Calculated properties

ordered ScAl₀.₅In₁.₅Se₃ (Cm) by GGA-PBEsol => ρ 5.424 g/cc, average nearest-neighbour interatomic distance 2.741 Å, lattice parameter a 6.591 Å, lattice constant b 11.42 Å, lattice parameter c 7.922 Å, conventional unit cell angle β 106.1 deg
MgO₃Si (C2/m) by GGA-PBEsol (remark: without LO-TO splitting) => highest Γ-point phonon frequency 1026 cm^-1; vs experiment: MgO3Si (R-3): highest zone-centre phonon 802 cm⁻¹ (powder, 293 K, Raman spectroscopy)
AuRbS₂ (Pmmm) by GGA-PBEsol => CBM effective mass 0.32 m_e
NbRu₃TaW (Pm) by GGA-PBEsol => resistivity ρ at 300 K 28.2 μΩ·cm